DFT results

At the r²SCAN+U level, a (001)-oriented surface of CaLaMnNbO6 (#7) shows a surface formation energy of 1.16 J m⁻².
According to Meep, on r²SCAN, Mg3Rh3Sn (#160) has a wire-grid polarizer extinction ratio at 193 nm of 14.0 dB and a transmittance of the wire-grid polariser at a wavelength of 193 nm of 25 %.
According to the RPA on the rivals' mixture (on r²SCAN's orbitals), N5Ti4 (#87) has an energy relative to the competing phase assemblage in the random-phase approximation of 79 meV/atom.
At the Meep, on r²SCAN+U with the gap of HSE06 level, Na2Ni3O5 (P-1) shows a wire-grid polarizer extinction ratio at 248 nm of 25.4 dB and a transmittance of the wire-grid polariser at a wavelength of 248 nm of 47 %.
At the r2SCAN meta-GGA level, a (10-13)-oriented surface of Al5Ba5Cd (#187) (remark: perhaps lowered by a distortion) shows a surface formation energy of 0.62 J m⁻².
At the r2SCAN meta-GGA level, CuMg3O4 (I4/mmm) shows an incompressibility of 175 GPa.
At the G0W0 from r²SCAN (with r²SCAN's spin-orbit coupling added) level, BaMg2Se3 (Cmcm) shows a minimum vertical band gap from one-shot GW with spin-orbit coupling of 3.77 eV and a computed offset of the smallest direct gap above the band gap in G0W0 with SOC of 0.25 eV.
According to DD-r²SCANH with spin-orbit coupling, O2SrZn (#62) has a computed energy gap of 5.06 eV. When O2SrZn (Pnma) is measured, the band gap is 3.95 eV (nanostructure, optical absorption edge).
At the Meep, on PBEsol level, GaSnTi4 (#187) (gap: HSE06, wavelength: 193, period: 100, width: 30, height: 150) shows a wire-grid polarizer extinction ratio at 193 nm of 22.0 dB and a transmittance of the wire-grid polariser at a wavelength of 193 nm of 32 %.
At the r2SCAN meta-GGA level, a (210)-oriented surface of Ga3Nb5 (#140) shows a workfunction of 4.25 eV.
According to r2SCAN meta-GGA, a (031)-oriented surface of Ga2O2Y5 (#74) has a surface formation energy of 1.04 J m⁻².
According to r2SCAN meta-GGA, YMn4Al8 (I4/mmm) has a max. atomic moment of 2.74 μ_B, a volume magnetization μ0M of 0.00 T, a modulus of the electron spin polarization P(EF) of 0.00 % and an energy by which FM order is favored over the best competing order of -20 meV per magnetic atom.
At the r²SCAN+rVV10 level, S3Sb2 (#14) shows a max. principal κL (300 K, BTE, r2SCAN) of 3.11 W m⁻¹ K⁻¹.
At the r²SCAN, on the structure from r²SCAN+rVV10 level, SbScTe3 (#62) shows an electronic contribution to the dielectric constant (r2SCAN) of 12.83.
According to r2SCAN meta-GGA, CoScSn (#62) has a max. atomic moment of 1.38 μ_B, a volume magnetization μ0M of 0.00 T, a modulus of the electron spin polarization P(EF) of 0.00 % and an energy by which FM order is favored over the best competing order of -61 meV per magnetic atom.
According to r2SCAN meta-GGA, a (101)-oriented surface of H4Ni3O5 (#62) has a surface formation energy of 0.24 J m⁻².
According to r²SCAN+rVV10, a (11-1)-oriented surface of HgIn6Te4 (#2) has a workfunction of 4.51 eV.
According to HSE06 hybrid DFT, Ba2O8Si3 (#14) has a computed energy gap of 6.30 eV.
At the PBE0 level, RaSrDy4O8 (Pmc21) shows a high-frequency dielectric constant of 3.79, a frequency of the softest optical mode at the Brillouin-zone center of 46 cm⁻¹ and a highest zone-centre phonon wavenumber with the longitudinal-optical (LO) correction of 640 cm⁻¹.
According to HSE06 hybrid DFT, OsSSb (#14) has a computed smallest direct band-gap energy Eg,dir of 2.06 eV. Measurements on it find a band gap of 1.2 eV (thermal gap, from data above 700 K, resistivity vs temperature).
At the r²SCAN, for the best-conducting or the mean polarisation level, CoGa5Sc (#123) (remark: above a zero of ε1 at 1.25 eV that is too damped to count) shows a lowest plasmon energy (best-conducting or mean polarization) of 15.03 eV.
According to r²SCAN with the gap of HSE06, with independent particles, MnS6Ti2 (#164) has a thin-film extinction coefficient (k) at λ = 365 nm of 1.34 and a film RI at 365 nm of 2.43.
At the Meep, on r²SCAN with the gap of VASP's G0W0 from r²SCAN level, AlGaNiO4 (#74) (gap: G0W0, wavelength: 248, period: 100, width: 30, height: 150) shows a wire-grid polarizer extinction ratio at 248 nm of 5.8 dB and a transmittance of the wire-grid polariser at a wavelength of 248 nm of 78 %.
According to r²SCAN with the gap of HSE06, with independent particles, CaGa4O7 (C2/c) has a maximum refractive index over all polarization directions at a wavelength of 450 nm of 1.78.